Simulation summary

formula  symmetry  system  lab value  functional  remark  result
LaCoC  P42/mmc  neutral La vacancy, 24-atom cell  -  r2SCAN meta-GGA  doubtful  DOS within ~0.4 eV of EF 0.644 states/eV per atom
ditantalum silicide (Ta2Si)  I4/mcm, no. 140  Mo dopant on a Ta site (Mo_Ta), on 1 of 16 sublattice sites  -  r2SCAN+D3(BJ)  -  substitution energy E_sub 0.47 eV
Cu2InZr  -  (110) surface slab, about 9 Å thick, with cobalt in place of the outermost copper  -  r2SCAN meta-GGA  doubtful  magnetic moment 0.27 μB per atom
Mg2Cd2SeTe3  R3m  Hg substituting for Cd (next to 4 Te), 1 in 8  -  HISS  -  theoretical largest Eg near the Fermi energy 1.723 eV; theoretical energy gap between occupied and unoccupied states 1.723 eV
chalcopyrite silver aluminum ditelluride  -  Cd dopant on an Al site (Cd_Al), on 1 of 8 sublattice sites  -  PET-OMat-S (machine-learned potential)  -  substitution energy E_sub 0.45 eV
Au2Pb4Sr3  C2/m, no. 12  -  -  r2SCAN meta-GGA  -  DOS within ~0.4 eV of EF 0.372 states/eV per atom; Voigt–Reuss–Hill shear modulus 18.89 GPa; Hill-averaged Young's modulus 49.21 GPa; maximum zone-centre phonon frequency ω_max of the modelled cell 125.2 1/cm; Voigt-Reuss-Hill Poisson ratio ν_VRH 0.302; polycrystalline P-wave velocity 2.731 km s⁻¹
(1 0 0)-oriented Ca2InIr2 surface  P4/mbm, no. 127  film thickness 10.3 Å  -  HSE12s  -  work function 2.82 eV
(0 1 0)-oriented Ir3Mg2Zr surface  Cmmm, no. 65  film thickness 20.1 Å  -  GGA-PBEsol  -  surface energy per unit area 2.32 J m⁻²
bixbyite diindium trioxide  -  -  band gap = 2.9 eV (cubic bixbyite)  HSE06 hybrid DFT  -  theoretical largest Eg near the Fermi energy 2.597 eV; theoretical energy gap between occupied and unoccupied states 2.597 eV
Co3IrRu  -  (010) surface slab, around 7 Å in thickness, indices relative to the ordered structure's axes, outermost Co exchanged for Mn  -  HSE06 hybrid DFT  -  magnetic moment 2.11 μB per atom
SSc2Te  P63/mmc, no. 194  neutral Sc monovacancy (V_Sc), cell size N_atoms = 32  -  r2SCAN+rVV10  -  DOS within ~0.4 eV of EF 0.408 states/eV per atom
MgZn3C4N8  C2  -  -  r2SCAN meta-GGA  -  mixing enthalpy with respect to I-42d ZnCN2 and I-42d MgCN2 1.113 meV/atom
Mg2SSe4Zn3  Cm, no. 8  -  -  MS1  doubtful: it includes the strain energy of another functional's geometry  formation enthalpy -0.97 eV/atom
Cu4FeS3Se  Cm, no. 8  -  -  PBEsol+DMFT  -  maximum dynamically screened moment of a d shell in the paramagnetic state 2.823 μ_B; largest instantaneous d-electron local moment 3.020 μ_B
Co8MoNb2Ta  P3m1, no. 156  Rh dopant on a Co site (Rh_Co) (site 2 of 4), on 1 of 24 sublattice sites  -  GGA-PBEsol  -  lattice constant a 4.690 Å; unit cell dimension c 7.683 Å; average distance from the dopant site to its 6 nearest neighbors 2.425 Å; relative change in volume per atom 1.001 %
GePt4Si3Ti4  I-42m, no. 121  Pb dopant on a Si site (Pb_Si) (site 2 of 2), on 1 of 6 sublattice sites  -  HSE06 hybrid DFT  doubtful: it includes the strain energy of another functional's geometry  substitution energy E_sub 1.75 eV
RhTaZn2  Cmm2, no. 35  -  -  HSE12  -  DOS within ~0.4 eV of EF 0.214 states/eV per atom
(0 1 0)-oriented N6RuTi3Zr2 surface  C2/m, no. 12  film thickness 4.6 Å  -  GGA-PBEsol  -  surface energy per unit area 2.73 J m⁻²
rock-salt NbC  Fm-3m  Al substituting for Nb, 1 in 27  -  HSE03  -  DOS within ~0.4 eV of EF 0.303 states/eV per atom
Sc2SiS  -  (11-20) film, about 7 Å thick ({110} on the underlying cubic axes)  -  HSE06 hybrid DFT  -  work function 3.97 eV
Zn4SSe2Te  I-4  neutral Se vacancy (site 1 of 2), 32-atom cell  -  r2SCAN meta-GGA  -  mean radial displacement of the defect's first coordination shell (positive outward) -0.317 Å; maximum host-atom displacement Δr_max 0.317 Å
BGaZr4  P4/mcc, no. 124  -  -  r2SCAN meta-GGA  -  formation enthalpy -0.43 eV/atom
BaAg2GaGe  -  (100) film, about 9 Å thick (on the ordered crystal's own axes)  -  mTASK  -  work function 2.98 eV
Cu  Fm-3m  Mo substituting for Cu, 1 in 27  -  r2SCAN meta-GGA  -  DOS within ~0.4 eV of EF 0.393 states/eV per atom; near-EF spin polarization 1.11 %